Pt2Ni5Al7 [P2/m] by HSE06 hybrid DFT → computed bandgap energy 0.00 eV
C40 tantalum disilicide by PET-OMat-S (machine-learned potential) → Voigt–Reuss–Hill shear modulus 128.6 GPa, Hill-averaged Young's modulus 311.6 GPa, elastic constant C11 337.2 GPa, elastic constant C12 69.33 GPa, elastic constant C13 102.8 GPa, elastic constant C33 411.1 GPa; vs experiment: shear modulus = 151 GPa (295 K, resonant ultrasound spectroscopy), Young's modulus = 337 GPa (293 K), C11 = 375.3 GPa (resonant ultrasound spectroscopy), C12 = 78.4 GPa (resonant ultrasound spectroscopy), C13 = 90.1 GPa (resonant ultrasound spectroscopy), C33 = 476.7 GPa (resonant ultrasound spectroscopy)
Nb3VAs4Te4 [C2] by r2SCAN meta-GGA → D_calc 7.418 g/cm³, average nearest-neighbour interatomic distance 2.708 angstrom, cell parameter a 6.554 angstrom, length of lattice vector b 12.85 angstrom, unit-cell parameter c 6.556 angstrom, lattice parameter β (conventional cell) 112.4 °
CaSn2Te3 [Immm], (100) surface, 11.2 Å film by r2SCAN+SOC → IP 4.17 eV
AsS2 [P2_1], Si incorporated on the S sublattice (site 1 of 8), 1 in 16 by HISS+SOC → computed largest Eg near the Fermi energy 1.711 eV, computed electronic gap between occupied and empty levels 1.711 eV
LuFe2Si2(100) surface [I4/mmm], 5.8 Å film by HSE06 hybrid DFT (remark: doubtful) → vacuum work function 4.17 eV
V3Mo(010) surface [Cmcm], 16.8 Å film by DFT (PBEsol) → near-Fermi-level density of states (DOS, window half-width ≈ 0.2 eV) 1.345 states/eV per atom
Ti3Mo3Al2(10-10) surface [R32], 4.1 Å film by r2SCAN meta-GGA → vacuum work function 3.89 eV
ZrTiSnS6 [P1] by rev-vdW-DF2 → atomic volume 21.9 A^3/atom
CoNi2Sb [P4/mmm], Si incorporated on the Sb sublattice, 1 in 8 by r2SCAN meta-GGA → cell parameter a 3.624 angstrom, unit-cell parameter c 3.703 angstrom, ⟨dNN⟩ (dopant site, 12-fold coordination) 2.496 angstrom, relative change in volume per atom -2.032 %
CuFe4NiO8 [C2/m] by mTASK → largest on-site spin moment 4.326 μ_B
Ti4Pd4Au3 [I4/mmm] by DFT (PBEsol) → near-Fermi-level density of states (DOS, window half-width ≈ 0.4 eV) 0.713 states/eV per atom